Calculated properties

Ti2N (P-3m1)
functional: LDA
mean atomic volume: 11.8 Å3/atom
experiment: Ti2N (I41/amd): volume 12.58 Å³/atom (diffraction)